Within TASK, IrPTe (space group P2₁3, #198) is found to have a conduction-band effective mass of 0.73 m0.
HfCuSn (space group P63mc) (+1% uniaxial strain along [1-100]) was studied in PBEsol, where its electronic density of states near the Fermi level (within about 0.2 eV) equals 0.378 states/eV per atom, its E(ε) − E(0) equals 0.864 meV atom⁻¹ and its uniaxial normal stress (compression negative) equals 1.576 GPa.
BeHg3S4 (space group I-42m) was studied in PBEsol, where its average volume per atom equals 21.9 Å3/atom.
Within rVV10, SnTiS₂Se₂ (space group P3m1, #156) (at 4 GPa) (remark: without LO-TO splitting) is found to have a maximum zone-center phonon frequency (no LO-TO splitting) of 337 cm^-1.
intermetallic CaPd₂Ag₄ (space group I4/mmm, #139) was studied in PBEsol, where its c33 equals 192.0 GPa, its c44 equals 27.07 GPa, its Poisson's ratio νH in the Hill approximation equals 0.362, its aggregate compressional wave velocity VP equals 4.103 km/s, its transverse elastic wave velocity in the polycrystal equals 1.906 km/s and its Debye temperature from elastic wave velocities equals 244.1 K.
Within r2SCAN+rVV10, ZrSnSe4 (space group C2/m) is found to have an E_form of -0.95 eV atom⁻¹.
Within rVV10, NaH₂N (space group P4̄2₁m, #113) (-1.5% biaxial strain in the (001) plane, other dimensions held) (remark: without LO-TO splitting) is found to have a maximum zone-center phonon frequency (no LO-TO splitting) of 3267 cm^-1. As measured, unstrained NaH2N (Fddd) has a highest zone-centre phonon of 3258 cm⁻¹ (powder, 295 K, Raman spectroscopy).
Within r²SCAN, Sn₃Si₆C (space group Imm2, #44) is found to have an electronic density of states near the Fermi level (within about 0.2 eV) of 0.121 states/eV per atom, a Voigt–Reuss–Hill shear modulus of 47.78 GPa, an aggregate Young's modulus Y (VRH) of 120.0 GPa, a Poisson's ratio νH in the Hill approximation of 0.256, a calculated Vickers hardness (empirical relation) of 7.215 GPa and an aggregate compressional wave velocity VP of 5.964 km/s.
Within GW (G₀W₀@PBEsol), In2O3 (space group C2/m) (on the lattice of Sc2O3) is found to have a calculated direct gap Eg,dir of 2.560 eV. Measurements on unstrained In2O3 (cubic, Ia-3) find a band gap of 2.8 eV (direct).
bismuth scandium aluminum oxide (Bi₂ScAlO₆) (space group R3̄, #148) was studied in PBEsol, where its Debye temperature from elastic wave velocities equals 447.0 K.
Ti3InN (space group Pm-3m) was studied in HSE06, where its E_form equals -0.90 eV atom⁻¹.
cesium ytterbium chloride (Cs₂YbCl₄) (space group I4/mmm, #139) (-0.75% biaxial strain in the (001) plane) was studied in HSE06, where its calculated band gap equals 2.77 eV.
intermetallic PdGa₂ (space group I4/mcm, #140) was studied in PBEsol, where its E_form equals -0.44 eV atom⁻¹.
intermetallic CaLaRhPt (space group Amm2, #38) was studied in r²SCAN, where its lowest ω_opt(Γ) (< 0 if imaginary) equals 67.51 cm^-1.
Within PBEsol, intermetallic WCu₂In (space group P4/mmm, #123) is found to have an average volume per atom of 14.6 Å3/atom.
Within PBEsol, SnWO5 (space group Amm2) (on the lattice of IrWO5) is found to have an electronic density of states near the Fermi level (within about 0.2 eV) of 0.107 states/eV per atom.
Within HSE06, Si₄C₃Ge (space group P4̄3m, #215) (at 16 GPa) is found to have a calculated band gap of 0.00 eV.
NiAs-type baria (space group P6₃/mmc, #194) (-1.2% uniaxial strain along [1-100]) was studied in rigid-ion Morse (force field), where its E(ε) − E(0) equals 0.453 meV atom⁻¹ and its uniaxial normal stress (compression negative) equals -0.573 GPa.
Within PET-OMat-S (machine-learned potential), CaPtNiSi2 (space group I-4m2) is found to have a c44 of 55.24 GPa, a Poisson's ratio νH in the Hill approximation of 0.342, an aggregate compressional wave velocity VP of 4.848 km/s, a transverse elastic wave velocity in the polycrystal of 2.376 km/s and a Debye temperature from elastic wave velocities of 311.9 K.
Within N12, Mg₂Hg₃Se₃Te₂ (space group R3m, #160) (+3% biaxial strain in the (0001) plane) is found to have an E(ε) − E(0) of 11.96 meV atom⁻¹ and a mean in-plane stress σ∥ (positive = tensile) of 2.086 GPa.
intermetallic Rb₂CaMgBi₂ (space group P4̄m2, #115) was studied in PET-OMat-S (machine-learned potential), where its Voigt–Reuss–Hill shear modulus equals 10.32 GPa, its aggregate Young's modulus Y (VRH) equals 25.75 GPa, its c11 equals 35.62 GPa, its c12 equals 7.66 GPa, its c13 equals 10.61 GPa and its c33 equals 24.88 GPa.
intermetallic MoMnFeAl (space group P4mm, #99) was studied in HSE06, where its electronic density of states near the Fermi level (within about 0.2 eV) equals 0.197 states/eV per atom, its mean Fermi velocity ⟨vF⟩ equals 4.031 10⁵ m/s, its Voigt–Reuss–Hill shear modulus equals 157.8 GPa, its aggregate Young's modulus Y (VRH) equals 387.0 GPa, its c11 equals 470.3 GPa and its c12 equals 137.0 GPa.
Rb2CrF5 (space group P4/mmm) (+1.5% biaxial strain in the (001) plane) was studied in HSE06, where its net magnetization equals 0.00 Bohr magnetons per atom.
Within PET-OMAD-S+D3(BJ) (machine-learned potential), Mo2W2Se3S5 (space group Cm) is found to have a maximum phonon frequency at Γ (simulation cell) of 437.9 cm^-1 and an energy of mixing ΔE_mix (reference states: MoWSe₄ and MoWS₄, both in space group P6̄m2) of -3.532 meV atom⁻¹.
Cd₃Zn₃S₂Se₄ (space group Cm, #8) was studied in HSE12s, where its calculated direct gap Eg,dir equals 2.181 eV.
Within rVV10, rhombohedral graphite (carbon) (+2% uniaxial strain along [11-20], other dimensions held) is found to have a lowest ω_opt(Γ) (< 0 if imaginary) of 859.2 cm^-1.
beryllium zinc mercury sulfide (Be₂ZnHgS₄) (space group P4̄2m, #111) (+0.5% biaxial strain in the (001) plane) was studied in PET-OMAD-S (machine-learned potential), where its lowest ω_opt(Γ) (< 0 if imaginary) equals 68.52 cm^-1.
Within r2SCAN+D3(BJ), ZrHf₂SSe₅ (space group P3m1, #156) (remark: without LO-TO splitting) is found to have a maximum zone-center phonon frequency (no LO-TO splitting) of 304 cm^-1.
YIn₂SbTe₆ (space group Pm, #6) (on the lattice of BiIn2SbTe6) was studied in HSE06, where its calculated band gap equals 0.63 eV.
calcium bismuth oxide (Ca₄Bi₆O₁₃) (space group Amm2, #38) was studied in MACE-MPA-0+D3(BJ) (machine-learned potential), where its Voigt–Reuss–Hill shear modulus equals 29.95 GPa, its aggregate Young's modulus Y (VRH) equals 77.57 GPa, its Poisson's ratio νH in the Hill approximation equals 0.295, its aggregate compressional wave velocity VP equals 3.763 km/s, its transverse elastic wave velocity in the polycrystal equals 2.030 km/s and its Debye temperature from elastic wave velocities equals 267.1 K.
Within HSE06+BSE, LiLuC₂O₆ (space group R3̄, #148) (+2.4% uniaxial strain along [0001], other dimensions held) (remark: doubtful) is found to have an electron–hole binding energy of the lowest direct excitonic state of 2.623 eV, a lowest optically allowed excitonic transition energy of 5.370 eV and a RI at 589 nm (incl. excitons) of 1.807.
Within PET-MAD-S 1.6 (machine-learned potential), intermetallic Au₃Ag (space group P6̄m2, #187) is found to have an E_form of -0.01 eV atom⁻¹.